Computed values

When Pb5CdSeTe5 in P3m1 is calculated with HSE06, the length of lattice vector a is 4.517 Å, the cell length c is 22.11 Å, the density ρ is 7.930 g cm⁻³, the average nearest-neighbor distance is 3.136 Å, the shortest Pb nearest-neighbour distance is 3.066 Å and the first-shell Pb bond distance (max.) is 3.310 Å.
When TaRhAu in I4mm (-2.4% biaxial strain parallel to (001)) is calculated with r2SCAN, the length of lattice vector a is 3.286 Å, the cell length c is 8.878 Å, the density ρ is 16.66 g cm⁻³, the average nearest-neighbor distance is 2.693 Å, the shortest Ta nearest-neighbour distance is 2.632 Å and the first-shell Ta bond distance (max.) is 3.286 Å.
We ran PBEsol on Co4Rh in I4/m (at 8 GPa) and found that its length of lattice vector a is 5.555 Å, its cell length c is 3.507 Å, its density ρ is 10.39 g cm⁻³, its average nearest-neighbor distance is 2.428 Å, its shortest Rh nearest-neighbour distance is 2.490 Å and its first-shell Rh bond distance (max.) is 2.497 Å.
We ran PBEsol on Co2Cu3Ni3 in Pm and found that its length of lattice vector a is 4.975 Å, its cell length b is 3.474 Å, its cell length c is 5.504 Å, its density ρ is 9.384 g cm⁻³, its average nearest-neighbor distance is 2.439 Å and its interaxial angle β in the conventional cell is 115.7 deg.
We ran HSE06 on LiNbO3-type ZnSnO3 in R3c (-0.75% biaxial strain in the (11-20) plane) and found that its length of lattice vector a is 5.252 Å, its cell length c is 13.94 Å, its density ρ is 6.897 g cm⁻³, its average nearest-neighbor distance is 2.005 Å, its shortest O nearest-neighbour distance is 1.994 Å and its first-shell O bond distance (max.) is 2.335 Å. Measurements on unstrained ZnSnO3 (R3c) find a = 5.262, c = 14.003 Å (powder).
When OF2 in Pnma (at p = 6 GPa) is calculated with r2SCAN+D3(BJ) (remark: doubtful), the length of lattice vector a is 9.096 Å, the cell length b is 2.799 Å, the cell length c is 4.875 Å, the density ρ is 2.889 g cm⁻³, the average nearest-neighbor distance is 1.412 Å and the shortest O nearest-neighbour distance is 1.411 Å.
When La3TiAl2O9 in P-3m1 (at p = 12 GPa) is calculated with r2SCAN, the length of lattice vector a is 5.322 Å, the cell length c is 6.569 Å, the density ρ is 6.828 g cm⁻³, the average nearest-neighbor distance is 2.019 Å, the shortest O nearest-neighbour distance is 1.847 Å and the first-shell O bond distance (max.) is 1.953 Å.
When BiSb3Te6 in C2/m (C2/m-ordered, unlike-pair fraction 47%) is calculated with PBEsol (remark: doubtful: the k-mesh, or the interpolation on it, may be too coarse), the length of lattice vector a is 7.942 Å, the cell length b is 22.37 Å, the cell length c is 7.392 Å and the interaxial angle β in the conventional cell is 109.3 deg.
We ran HSE06 on In2Al5As4P3 in R3m (at p = 2 GPa) and found that its length of lattice vector a is 3.999 Å, its cell length c is 68.81 Å, its density ρ is 3.957 g cm⁻³, its average nearest-neighbor distance is 2.431 Å, its shortest Al nearest-neighbour distance is 2.354 Å and its first-shell Al bond distance (max.) is 2.446 Å.
We ran r2SCAN+rVV10 on Sc2Se in P-3m1 and found that its length of lattice vector a is 3.632 Å, its cell length c is 17.78 Å, its density ρ is 4.142 g cm⁻³ and its average nearest-neighbor distance is 2.815 Å.
When Pd2NiSi4 in C2/m (+1.6% uniaxial strain along [100]) is calculated with r2SCAN, the length of lattice vector a is 6.533 Å, the cell length b is 3.677 Å, the cell length c is 8.907 Å, the density ρ is 6.134 g cm⁻³, the average nearest-neighbor distance is 2.393 Å and the shortest Si nearest-neighbour distance is 2.331 Å.
We ran r2SCAN on V2Pt3 in Immm (at p = 4.5 GPa) and found that its length of lattice vector a is 2.696 Å, its cell length b is 3.807 Å, its cell length c is 13.74 Å, its density ρ is 16.19 g cm⁻³, its average nearest-neighbor distance is 2.651 Å and its shortest Pt nearest-neighbour distance is 2.645 Å.
We ran r2SCAN on NbW8 in I4/mmm and found that its length of lattice vector a is 9.557 Å, its cell length c is 3.186 Å, its density ρ is 17.85 g cm⁻³ and its average nearest-neighbor distance is 2.739 Å.
We ran PBEsol on Fe3PtNi2 in Cmmm and found that its length of lattice vector a is 3.606 Å, its cell length b is 10.70 Å, its cell length c is 3.634 Å, its density ρ is 11.36 g cm⁻³ and its average nearest-neighbor distance is 2.497 Å.
When Hf3SnSe7Te in P3m1 (+0.8% biaxial strain in the (0001) plane) is calculated with r2SCAN+rVV10, the length of lattice vector a is 3.825 Å, the cell length c is 25.21 Å, the density ρ is 6.940 g cm⁻³, the average nearest-neighbor distance is 2.706 Å, the shortest Se nearest-neighbour distance is 2.681 Å and the first-shell Se bond distance (max.) is 2.715 Å.
We ran HSE06 on wolframite-type NiMoO4 and found that its length of lattice vector a is 4.606 Å, its cell length b is 5.689 Å, its cell length c is 4.855 Å, its density ρ is 5.708 g cm⁻³, its average nearest-neighbor distance is 1.850 Å and its interaxial angle β in the conventional cell is 90.72 deg.